LiAlSnS4 (I-4, no. 82) by hybrid DFT (HSE06) → calculated lowest direct bandgap 3.71 eV
LaPdBi (F-43m, no. 216) by r2SCAN+rVV10 → calculated lowest direct bandgap 0.70 eV
Li2MgBr4 (Cmmm) by hybrid DFT (HSE06) → calculated lowest direct bandgap 5.84 eV
KTlSe3 (Cmc21, no. 36) by hybrid DFT (HSE06) → calculated lowest direct bandgap 1.12 eV, calculated Eg (with SOC) 0.90 eV
Ra2IrO5 (Pnma, no. 62) by hybrid DFT (HSE06) → calculated lowest direct bandgap 1.99 eV
CuGa3P2Se2 (P-4m2, no. 115) by hybrid DFT (HSE06) → calculated lowest direct bandgap 1.57 eV, calculated Eg (with SOC) 1.52 eV
Sm2PdO4 (Cmce, no. 64) by hybrid DFT (HSE06) (remark: 4f levels left out) → calculated lowest direct bandgap 1.78 eV
Ag2MgGeS4 (I-4, no. 82) by hybrid DFT (HSE06) → calculated lowest direct bandgap 2.45 eV, calculated Eg (with SOC) 2.44 eV
Bi2WO6 (C2/m, no. 12) by hybrid DFT (HSE06) → calculated lowest direct bandgap 3.38 eV
Ag2CuPSe4 (I-4, no. 82) by hybrid DFT (HSE06) → calculated lowest direct bandgap 1.28 eV, calculated Eg (with SOC) 1.21 eV
Li4SnSe4 (Pnma, no. 62) by hybrid DFT (HSE06) → calculated lowest direct bandgap 2.68 eV
pyrazine (C4H4N2) by hybrid DFT (HSE06) → calculated lowest direct bandgap 4.51 eV
ZrSe2S (P21/m, no. 11) by hybrid DFT (HSE06) → calculated lowest direct bandgap 1.39 eV, calculated Eg (with SOC) 1.24 eV
NH4CoPO4·6H2O (Pmn21, no. 31) by r2SCAN+U+rVV10 → calculated lowest direct bandgap 3.95 eV
BaNi4O8 (R-3m) by hybrid DFT (HSE06) → calculated lowest direct bandgap 1.68 eV, ρ 4.73 g/cm^3, E_compound − E_competing phases 105 meV/atom
rocksalt CaTe (Fm-3m, no. 225) by hybrid DFT (HSE06) → calculated lowest direct bandgap 3.53 eV
Mg3NiO4 (Pm-3m, no. 221) by r2SCANh → calculated lowest direct bandgap 4.71 eV, ρ 4.45 g/cm^3, E_compound − E_competing phases -7 meV/atom
HfVF6 (Fm-3m, no. 225) by hybrid DFT (HSE06) → calculated lowest direct bandgap 4.10 eV, ρ 4.20 g/cm^3
BaAgSF (P4/nmm) by hybrid DFT (HSE06) → calculated lowest direct bandgap 2.52 eV
BaAl(BO3)F2 (P63/m, no. 176) by hybrid DFT (HSE06) → calculated lowest direct bandgap 8.66 eV [expt.: BaAl(BO3)F2 (P-62c): optical gap 7.52 eV (UV absorption edge)]
(NH4)2(HSO4)(H2PO4) (P21, no. 4) by hybrid DFT (HSE06) → calculated lowest direct bandgap 7.22 eV
HfWO4 (C2/m) by hybrid DFT (HSE06) → calculated lowest direct bandgap 1.54 eV
CaLaFeSnO6 (Pc, no. 7) by hybrid DFT (HSE06) → calculated lowest direct bandgap 3.82 eV
tetradymite-type Sb2Te2Se by hybrid DFT (HSE06) → calculated lowest direct bandgap 0.35 eV [expt.: band gap 0.34 eV (296 K, optical transmission)]